## TaNiAgAl (space group #216)
HSE06 results
compression modulus: 161 GPa

## CsScSe2 (space group #15)
SevenNet-l3i5+D3(BJ) (machine-learned potential) results
compression modulus: 14 GPa

## Ta3Mo4 (space group #139)
PET-OMat-S (machine-learned potential) results
compression modulus: 228 GPa

## Ta7Ni (space group #200)
SevenNet-0 (machine-learned potential) results
compression modulus: 204 GPa

## Ta2NbAl5 (space group #139)
PET-OMAD-S (machine-learned potential) results
compression modulus: 134 GPa

## Cr3Pb3STe5 (space group Cm)
PET-OMat-S (machine-learned potential) results
compression modulus: 30 GPa

## ordered PbS0.25Se0.5Te0.25 (space group #66)
PET-MAD-S 1.6 (machine-learned potential) results
compression modulus: 46 GPa

## CsTlIn2Cl4 (space group P2/m)
PBEsol results
compression modulus: 21 GPa

## ordered RbNaAgSb0.5P0.5 (space group #6)
PET-MAD-S 1.6+D3(BJ) (machine-learned potential) results
compression modulus: 26 GPa

## NaLi2LaBi2 (space group P-3m1)
optB88-vdW results
compression modulus: 35 GPa

## CoPd4Ni2Fe (space group P4mm)
MACE-MPA-0 (machine-learned potential) results
compression modulus: 177 GPa

## TaCo3 (space group #194)
SevenNet-0 (machine-learned potential) results
compression modulus: 215 GPa

## VMnCoNi (space group Pmmm)
LDA results
compression modulus: 267 GPa

## Sc2Y2GaN5 (space group #166)
HSE06 results
compression modulus: 196 GPa

## LaSH (space group #187)
PET-OMAD-S (machine-learned potential) results
compression modulus: 64 GPa

## BaLaFe2O5 (space group #123)
SevenNet-0 (machine-learned potential) results
compression modulus: 110 GPa

## LiCa2CuO4 (space group #123)
PBEsol results
compression modulus: 114 GPa

## LaCoGe (space group I41md)
SevenNet-l3i5 (machine-learned potential) results
compression modulus: 92 GPa

## Lu3ZrAs4 (space group #65)
PBEsol results
compression modulus: 97 GPa

## Nb8Pd (space group #69)
r2SCAN results
compression modulus: 182 GPa

## AgCa2GaTe4 (space group #121)
SevenNet-0 (machine-learned potential) results
compression modulus: 30 GPa

## Ni3Cu3Ga2 (space group Pmmm)
PET-OMat-S (machine-learned potential) results
compression modulus: 155 GPa

## ordered K0.5Na0.5NbS3 (space group #8)
PBEsol results
compression modulus: 35 GPa

## TiS2 (space group #137)
LDA results
compression modulus: 28 GPa
observed: TiS2 (P-3m1): bulk modulus = 45.9 GPa (by x-ray diffraction under pressure)